HfTi₃Ni₄Sn₄ in P4̄3m | PET-OMAD-S (machine-learned potential) | transverse speed of sound in a polycrystal: 2.907 km/s | elastic Debye temperature: 372.8 K
Mg₂SiO₄ in Fd3̄m, (001) plane strained biaxially by -0.8% | DFT (PBE) | calculated band gap: 5.20 eV; vs experiment: unstrained Mg2SiO4 (forsterite, Pnma): band gap = 8.8 eV
BP in P6₃/mmc | r2SCAN meta-GGA | volume: 10.3 Å³/atom; vs experiment: BP (F-43m): volume = 11.77 Å³/atom (diffraction)
rock-salt HfC, (001) plane strained biaxially by +1% | DFT (PBEsol) | resistivity times mean free path, ρλ (along c): 28.64 10⁻¹⁶ Ω m² | energy relative to the unstrained cell: 4.400 meV/atom | mean in-plane stress, positive in tension: 5.644 GPa